Computed values

| Crystal | Symmetry | System | Theory | Remark | Result | measured |
|---|---|---|---|---|---|---|
| ordered Sn₀.₅Si₀.₅C | R3m, No. 160 | ε_biax = +2.4% in the (0001) plane | PBEsol+D3 | - | wavenumber of the lowest-lying optical phonon at the Brillouin zone centre (negative if imaginary) 169.6 cm⁻¹ | - |
| alpha-LiH₂N | - | -4.5% biaxial strain parallel to (110), zero out-of-plane strain | r2SCAN meta-GGA | without LO-TO splitting | highest Γ-point phonon frequency 3531 cm⁻¹ | unstrained LiH2N (I-4): highest zone-centre phonon = 3332 cm⁻¹ (asymmetric N-H stretch) |
| orthorhombic perovskite barium titanate | - | uniaxial strain ε = -0.75% along [001] | HSE06 hybrid DFT | - | computed VBM–CBM gap 3.45 eV | unstrained BaTiO3 (tetragonal, P4mm): band gap = 3.2 eV |
| tungsten disulfide | - | ultrathin sheet | r2SCAN meta-GGA | - | unit cell dimension a 3.181 angstrom; nearest-neighbor distance averaged over all atoms 2.409 angstrom; distance between the outermost atomic planes 3.118 angstrom; minimum first-shell coordination distance d_min of W 2.409 angstrom; longest W–neighbour distance in the first coordination sphere 2.409 angstrom | - |
| PtNi₅ | C2/m, No. 12 | - | r2SCAN meta-GGA | doubtful: it includes the strain energy of another functional's geometry | formation enthalpy -0.05 eV per atom | - |
| Mg2SnGeN4 | Pc | +0.75% biaxial strain in the (100) plane | GGA-PBE | - | unit cell dimension a 5.356 angstrom; b lattice parameter 6.870 angstrom; c-axis lattice parameter 5.786 angstrom; volumetric mass density 4.617 g/cc; nearest-neighbor distance averaged over all atoms 1.988 angstrom; minimum first-shell coordination distance d_min of Sn 2.062 angstrom | - |
| CrIn₂TiO₆ | P-6m2, No. 187 | - | PET-OMat-S (machine-learned potential) | - | Voigt–Reuss–Hill shear modulus 55.42 GPa; Hill Young's modulus E_H 149.0 GPa; C11 228.4 GPa; C12 160.6 GPa; C13 101.6 GPa; C33 253.5 GPa | - |
| CsLiCu₂Cl₆ | I-4m2, No. 119 | at a pressure of 1.5 GPa | r2SCAN meta-GGA | - | near-Fermi-level density of states (DOS, window half-width ≈ 0.2 eV) 0.185 states/eV per atom | - |